Computed values

DFT (r2SCAN) gives monoclinic Ba2Y4Se3S3 (space group #12) a density of 5.195 g/cm³, a mean distance to the nearest neighbour of 2.889 Å, a lattice constant a of 22.13 Å, a lattice constant b of 4.113 Å, a lattice constant c of 7.148 Å and a β of the conventional cell of 108.8 °.
DFT (r2SCAN) gives hexagonal Sc3Sn3Si2 (space group #189) a density of 5.377 g/cm³, a mean distance to the nearest neighbour of 2.778 Å, a lattice constant a of 7.093 Å, a lattice constant c of 3.878 Å, a mean distance from Si to its 2 nearest neighbours of 2.699 Å and a mean distance from Sn to its 2 nearest neighbours of 2.699 Å.
DFT (r2SCAN) predicts that tetragonal BaAg2O2 (space group #141) has a density of 6.901 g/cm³, a mean distance to the nearest neighbour of 2.178 Å, a lattice constant a of 5.856 Å, a lattice constant c of 10.81 Å and a mean distance from Ag to its 2 nearest neighbours of 2.077 Å.
DFT (r2SCAN) predicts that rhombohedral La2YGa6 (space group #166) has a density of 6.321 g/cm³, a mean distance to the nearest neighbour of 2.725 Å, a lattice constant a of 7.377 Å, a lattice constant c of 13.13 Å, a mean distance from La to its 12 nearest neighbours of 3.293 Å and a mean distance from Y to its 12 nearest neighbours of 3.288 Å.
hybrid DFT (HSE06) predicts that monoclinic CsRb3Cd2Pb2 (space group #6) has a density of 4.705 g/cm³, a mean distance to the nearest neighbour of 3.421 Å, a lattice constant a of 7.290 Å, a lattice constant b of 6.927 Å, a lattice constant c of 7.476 Å and a β of the conventional cell of 105.9 °.
DFT (r2SCAN) gives stannite Cu2HgGeTe4 (space group I-42m) a density of 6.591 g/cm³, a mean distance to the nearest neighbour of 2.613 Å, a lattice constant a of 6.187 Å, a lattice constant c of 11.99 Å and a mean distance from Te to its 4 nearest neighbours of 2.657 Å. Experiment gives it a density of 6.783 g/cm³ (stannite, 300 K, X-ray) and a = 6.11 Å.
DFT (r2SCAN) predicts that orthorhombic Ni4CuAg2 (space group #63) has a density of 9.677 g/cm³, a mean distance to the nearest neighbour of 2.485 Å, a lattice constant a of 3.685 Å, a lattice constant b of 25.75 Å, a lattice constant c of 3.719 Å and a mean distance from Cu to its 12 nearest neighbours of 2.677 Å.
DFT (r2SCAN) gives monoclinic Ga6Al4AsN3P6 (space group #5) a density of 4.005 g/cm³, a mean distance to the nearest neighbour of 2.149 Å, a lattice constant a of 5.194 Å, a lattice constant b of 25.49 Å, a lattice constant c of 5.192 Å and a β of the conventional cell of 90.60 °.
hybrid DFT (HSE06) predicts that SrCaGeS4 (space group Fdd2) has a density of 2.957 g/cm³, a mean distance to the nearest neighbour of 2.410 Å, a lattice constant a of 7.671 Å, a lattice constant b of 15.59 Å, a lattice constant c of 12.34 Å and a mean distance from Ca to its 6 nearest neighbours of 2.874 Å.
hybrid DFT (HSE06) gives CuCd2AlS4 (space group I-4) a density of 4.221 g/cm³, a mean distance to the nearest neighbour of 2.345 Å, a lattice constant a of 5.614 Å, a lattice constant c of 11.07 Å and a mean distance from Cd to its 4 nearest neighbours of 2.548 Å.
DFT (r2SCAN) predicts that tetragonal SrCaCo4N4 (space group #97) has a density of 4.847 g/cm³, a mean distance to the nearest neighbour of 1.977 Å, a lattice constant a of 5.986 Å, a lattice constant c of 8.021 Å, a mean distance from Sr to its 16 nearest neighbours of 3.042 Å and a mean distance from Ca to its 16 nearest neighbours of 3.042 Å.
DFT-PBEsol predicts that trigonal Zn3SiGe2C3S3 (space group #157) has a density of 4.765 g/cm³, a mean distance to the nearest neighbour of 2.047 Å, a lattice constant a of 5.821 Å, a lattice constant c of 5.958 Å, a mean distance from Ge to its 3 nearest neighbours of 2.037 Å and a mean distance from Si to its 3 nearest neighbours of 1.929 Å.
DFT (r2SCAN) predicts that triclinic Ni2PdSn4 (space group #1) has a density of 8.849 g/cm³, a mean distance to the nearest neighbour of 2.627 Å, a lattice constant a of 6.534 Å, a lattice constant b of 6.707 Å, a lattice constant c of 6.717 Å and a mean distance from Ni to its 8 nearest neighbours of 2.682 Å.
DFT-PBEsol predicts that monoclinic Ta5Nb3N6 (space group #12) has a density of 12.94 g/cm³, a mean distance to the nearest neighbour of 2.154 Å, a β of the conventional cell of 90.10 °, a mean distance from Nb to its 4 nearest neighbours of 2.165 Å and a mean distance from Ta to its 4 nearest neighbours of 2.171 Å.
hybrid DFT (HSE06) gives CoIr3Sb4P4 (space group P1) a density of 9.707 g/cm³, a mean distance to the nearest neighbour of 2.378 Å, a lattice constant a of 6.111 Å, a lattice constant b of 6.153 Å, a lattice constant c of 6.173 Å and a mean distance from Ir to its 7 nearest neighbours of 2.533 Å.
r²SCAN+D3(BJ) gives monoclinic HfZrSnS2Se4 (space group #8) a density of 5.772 g/cm³, a mean distance to the nearest neighbour of 2.624 Å, a lattice constant a of 37.10 Å, a lattice constant b of 3.741 Å, a lattice constant c of 6.470 Å and a β of the conventional cell of 100.0 °.
DFT (r2SCAN) gives orthorhombic Pd2AgAuZn (space group #63) a density of 12.51 g/cm³, a mean distance to the nearest neighbour of 2.688 Å, a lattice constant a of 4.157 Å, a lattice constant b of 17.96 Å, a lattice constant c of 4.148 Å and a mean distance from Au to its 12 nearest neighbours of 2.887 Å.
r²SCAN+D3(BJ) gives TiSn2TaSe5S3 (space group Pm) a density of 5.577 g/cm³, a mean distance to the nearest neighbour of 2.529 Å, a lattice constant a of 6.007 Å, a lattice constant b of 3.613 Å, a lattice constant c of 13.14 Å and a β of the conventional cell of 90.47 °.
DFT (r2SCAN) predicts that tetragonal TiV3Mo4Pd4 (space group #107) has a density of 9.431 g/cm³, a mean distance to the nearest neighbour of 2.614 Å, a lattice constant a of 4.413 Å, a lattice constant c of 18.27 Å, a mean distance from V to its 14 nearest neighbours of 2.845 Å and a mean distance from Ti to its 14 nearest neighbours of 2.862 Å.
DFT (r2SCAN) gives monoclinic Y2NiPdSi (space group #8) a density of 6.504 g/cm³, a mean distance to the nearest neighbour of 2.629 Å, a mean distance from Ni to its 10 nearest neighbours of 2.792 Å and a mean distance from Pd to its 10 nearest neighbours of 2.824 Å.
rev-vdW-DF2 predicts that monoclinic As2SO2 (space group #5) has a density of 3.710 g/cm³, a mean distance to the nearest neighbour of 1.927 Å, a lattice constant a of 10.21 Å, a lattice constant c of 4.921 Å, a β of the conventional cell of 118.1 ° and a mean distance from O to its 2 nearest neighbours of 1.841 Å.
hybrid DFT (HSE06) gives Cs3RbAu4O4 (space group Imm2) a density of 6.864 g/cm³, a mean distance to the nearest neighbour of 2.354 Å, a lattice constant a of 6.174 Å, a lattice constant b of 10.16 Å, a lattice constant c of 10.30 Å and a mean distance from Rb to its 4 nearest neighbours of 3.022 Å.
hybrid DFT (HSE06) gives tetragonal Ti2Ni2GaBi (space group #122) a density of 8.247 g/cm³, a mean distance to the nearest neighbour of 2.449 Å, a lattice constant a of 5.833 Å, a lattice constant c of 11.64 Å and a mean distance from Ti to its 10 nearest neighbours of 2.760 Å.
DFT-PBEsol gives monoclinic CrFe2PtPd2 (space group #12) a density of 11.74 g/cm³, a mean distance to the nearest neighbour of 2.588 Å and a mean distance from Cr to its 12 nearest neighbours of 2.688 Å.
DFT-PBEsol predicts that tetragonal In5CP4 (space group #87) has a density of 6.231 g/cm³, a mean distance to the nearest neighbour of 2.523 Å, a lattice constant a of 8.420 Å, a lattice constant c of 5.338 Å and a mean distance from P to its 6 nearest neighbours of 2.724 Å.
hybrid DFT (HSE06) gives La4Co3NiO10 (space group P-1) a density of 6.799 g/cm³, a mean distance to the nearest neighbour of 1.996 Å, a lattice constant a of 5.569 Å, a lattice constant b of 5.582 Å, a lattice constant c of 7.521 Å and a mean distance from Ni to its 4 nearest neighbours of 2.039 Å.
DFT (r2SCAN) predicts that Mo3Co5 (space group Cmmm) has a density of 10.07 g/cm³, a mean distance to the nearest neighbour of 2.517 Å, a lattice constant a of 7.284 Å, a lattice constant b of 7.336 Å, a lattice constant c of 3.594 Å and a mean distance from Mo to its 12 nearest neighbours of 2.582 Å.
DFT (r2SCAN) predicts that orthorhombic Ni3Pd3AgBi (space group #38) has a density of 11.45 g/cm³, a mean distance to the nearest neighbour of 2.671 Å, a lattice constant a of 3.919 Å, a lattice constant b of 7.870 Å, a lattice constant c of 7.637 Å and a mean distance from Pd to its 12 nearest neighbours of 2.759 Å.
DFT (r2SCAN) predicts that monoclinic FeCoPd4Ni10 (space group #12) has a density of 9.768 g/cm³, a mean distance to the nearest neighbour of 2.467 Å, a lattice constant a of 5.593 Å, a lattice constant b of 15.02 Å, a lattice constant c of 5.146 Å and a β of the conventional cell of 117.6 °.
DFT (r2SCAN) predicts that triclinic InGa3Al2P3Sb2As (space group #1) has a density of 4.498 g/cm³, a mean distance to the nearest neighbour of 2.450 Å, a lattice constant a of 7.055 Å, a lattice constant b of 7.060 Å, a lattice constant c of 7.877 Å and a mean distance from In to its 4 nearest neighbours of 2.641 Å.
DFT (r2SCAN) gives triclinic AgAuHgO4 (space group #2) a density of 10.31 g/cm³, a mean distance to the nearest neighbour of 2.059 Å, a lattice constant a of 5.992 Å, a lattice constant b of 5.997 Å, a lattice constant c of 6.621 Å and a mean distance from Ag to its 4 nearest neighbours of 2.011 Å.
DFT (r2SCAN) gives tetragonal Ta2NbMo13 (space group #123) a density of 11.05 g/cm³, a mean distance to the nearest neighbour of 2.741 Å, a lattice constant a of 6.347 Å, a lattice constant c of 6.349 Å, a mean distance from Nb to its 8 nearest neighbours of 2.752 Å and a mean distance from Ta to its 8 nearest neighbours of 2.755 Å.